Compound & Space group & Case & Functional & Remark & Static dielectric constant & expt. \\
\hline
CaLiN & Pnma & biaxially strained by +2% in the (001) plane & GGA-PBEsol & - & 13 & - \\
GeC5 & P3m1 & -1.2% biaxial strain in the (0001) plane & GGA-PBEsol & - & 8 & - \\
rock-salt RbBr & Fm-3m & +2% biaxial strain in the (001) plane, other dimensions held & GGA-PBEsol & - & 6 & unstrained RbBr (Fm-3m): static permittivity 5 (at 2 MHz) \\
rock-salt magnesium oxide & - & - & GGA-PBEsol & - & 10 & static permittivity 9.65 \\
Sc$_2$ZnO$_4$ & Fd$\bar{3}$m & - & LDA & - & 16 & - \\
zirconia (ZrO$_2$) & Pca2$_1$ & biaxially strained by -1% in the (001) plane & GGA-PBEsol & - & 25 & ZrO2 (phase not stated): static permittivity 25 (gate dielectric) \\
HP3-silicon disulfide & - & biaxially strained by -1.5% in the (001) plane & LDA & - & 8 & - \\
ordered BeSe$_{0.25}$S$_{0.75}$ & P$\bar{4}$3m & - & GGA-PBEsol & - & 7 & - \\
anatase TiO2 & I41/amd & - & PBEsol+D3(BJ) & - & 47 & static permittivity 31 (anatase, average over directions) \\
TiZr$_2$HfO$_8$ & C2/m & - & GGA-PBEsol & - & 99 & - \\
Zn$_4$CdS$_3$Se$_2$ & R3m & - & GGA-PBEsol & doubtful & 10 & - \\
HfGe$_2$Si$_3$N$_8$ & C2 & - & GGA-PBEsol & - & 13 & - \\
fluorite calcium fluoride & - & shear strain of +6.75% between the [001] and [110] directions & r²SCAN & - & 7 & unstrained CaF2 (fluorite, Fm-3m): static permittivity 6.8 \\
ordered Al$_{0.5}$Ga$_{0.5}$F$_3$ & R$\bar{3}$ & biaxially strained by +0.75% in the (0001) plane & GGA-PBE & - & 6 & - \\
ordered MgSe$_{0.25}$Te$_{0.75}$ & P3m1 & biaxially strained by +0.75% in the (0001) plane & GGA-PBE & - & 8 & - \\
PdF2-type magnesium fluoride & - & at 5 GPa & GGA-PBEsol & - & 10 & MgF2 (P42/mnm) at ambient pressure: static permittivity 5.1 (ceramic, hot-pressed) \\
magnesium silicon nitride (MgSiN$_2$) & R$\bar{3}$m & - & GGA-PBEsol & - & 16 & MgSiN2 (Pna21): static permittivity 10 (powder) \\
KLaTi2O6 & Amm2 & - & GGA-PBE & - & 268 & - \\
elpasolite (dipotassium sodium hexafluoroaluminate) & - & - & r²SCAN & - & 6 & - \\
zinc telluride (ZnTe) & P6$_3$mc & - & GGA-PBEsol & doubtful & 11 & ZnTe (zincblende, F-43m): static permittivity 10.1 (single crystal, clamped) \\
ordered Hf$_{0.5}$Zr$_{0.5}$S$_2$ & P2/m & biaxially strained by +2% in the (100) plane & PBE+D3(BJ) & doubtful & 35 & - \\
AlIn$_2$P$_2$As & Imm2 & -3% [010] uniaxial strain, lateral dimensions fixed & GGA-PBEsol & doubtful & 13 & - \\
2H-aluminum phosphide & - & shear strain of +2.25% between the [11$\bar{2}$0] and [0001] directions & GGA-PBEsol & - & 11 & unstrained AlP (zincblende, F-43m): static permittivity 9.8 \\
ordered MgS$_{0.5}$Se$_{0.5}$ & P3m1 & - & GGA-PBE & - & 7 & - \\